Computed values

monoclinic MgZn3Se2Te2 [Pm, monoclinic] was studied in hybrid DFT (HSE06), where its theoretical band gap equals 1.85 eV. Within DFT (PBEsol), monoclinic BaSr2CaTe4 [P2/m, monoclinic] is found to have a volume of 36.4 Å³ per atom. Within MACE-MPA-0 (machine-learned potential), CaRuIrSi2 [I-4m2] (remark: without LO-TO splitting) is found to have a highest zone-center phonon of 369 cm⁻¹. Within hybrid DFT (HSE06), tetragonal CaRuRhP2 [I-4m2, tetragonal] (remark: without LO-TO splitting) is found to have a highest zone-center phonon of 426 cm⁻¹. Within DFT (r2SCAN), cubic mercury telluride [F-43m, cubic] (-1% uniaxial strain along [110]) (remark: doubtful: the differences between the cells may be largely numerical noise or rounding) is found to have a mean lattice thermal conductivity at 300 K of 1.251 W/(m K) and a mean lattice thermal conductivity at 300 K with a single isotope of each element of 1.253 W/(m K). When unstrained HgTe (F-43m) is measured, the thermal conductivity is 2.5 W/(m K) (300 K). Within DFT (r2SCAN), trigonal La2Ag2SiGa [P3m1, trigonal] is found to have a density of states within about 0.2 eV of the Fermi level of 0.747 states/eV per atom, a Drude plasma energy (mean over directions) of 2.688 eV, a Drude plasma energy (in the basal plane) of 3.043 eV, a Drude plasma energy (along c) of 1.777 eV, a resistivity times mean free path, ρλ (mean over directions) of 28.71 10⁻¹⁶ Ω m² and a resistivity times mean free path, ρλ (in the basal plane) of 22.35 10⁻¹⁶ Ω m². Within hybrid DFT (HSE06), Mn3Co4Ge2 [P-3m1] (remark: doubtful) is found to have a volume of 12.8 Å³ per atom. Co2LiSn [Fm-3m] was studied in DFT (r2SCAN), where its density of states within about 0.2 eV of the Fermi level equals 0.484 states/eV per atom and its mean Fermi velocity equals 4.657 10⁵ m/s.